crystal; space group; case; theory; remark; result; measured
Pd₃CuO₆; No. 1; -; r²SCAN+U; -; net moment 0.10 μB/atom; -
Ge₂Sb₂Se₅; No. 164; electron carriers; r²SCAN + SOC; The undoped crystal's own electrons and holes change the coefficient by 10 μV/K or more up to 10¹⁹ per cm³ at 600 K and up to 10¹⁹ at 900 K, and the second set's often at heavier doping and lower temperature too. Those values, of which some even have their sign reversed, hang on the gap, and on giving electrons and holes the same relaxation time. r2SCAN usually makes a gap too narrow. HSE06 gives these bands a gap of 0.38 eV; Seebeck coefficient at 900 K (doping 1e+21 per cm³) -116 μV/K; -
Au₃IrBa₇; No. 8; -; DFT-r2SCAN; -; "field gradient Vzz (Ir) 6.51 ×10²¹ V/m²; field gradient's asymmetry (Ir) 0.99; quadrupole coupling size (Ir) 128 MHz; highest NQR line (Ir) 73.9 MHz"; -
indium arsenide (110)/lanthanum yttrium oxide (001) interface; -; -; r²SCAN+rVV10; -; interface dipole 1.06 eV; -
NpCuLi₂Se₄; No. 10; -; DFT-r2SCAN; -; net moment 0.26 μB/atom; -
Mn3Si; Fm-3m; -; DFT-PBEsol; -; current weighted mean free path at 300 K 12 nm; -
Nb₈Cu₂O₂₁; No. 12; -; GW (G₀W₀@r²SCAN); -; "calculated least direct gap 1.63 eV; calculated band gap with spin-orbit coupling 1.59 eV; calculated least direct gap with spin-orbit coupling 1.62 eV"; band gap 1.65 eV (powder, UV-vis diffuse reflectance)
C₁₆H₂₀Gd₂O₂₀S₂; No. 2; -; r²SCAN + SOC; -; "orbital moments (spins along [1 −0.87 0.29], Gd) 0.014 μB; orbital moments (spins along [1 0.98 −0.89], Gd) 0.014 μB"; -
Ir₂V₅Nb; No. 115; -; DFT-r2SCAN; -; "quadrupole coupling size (Ir) 13.9 MHz; highest NQR line (Ir) 7.99 MHz"; -
IrBiCa₂O₆; No. 14; -; DFT-r2SCAN; -; states at Fermi level with spin-orbit coupling 0.21 per eV per atom; -
FeNi₃ (100)/trigonal germanium dioxide (10-11) interface; -; -; r²SCAN+rVV10; this method failed a lab check: work of separation; work of separation 2.05 J/m²; -
Co₉ThSi₂; No. 141; -; r²SCAN + SOC; -; magnetic anisotropy field 1.7 T; -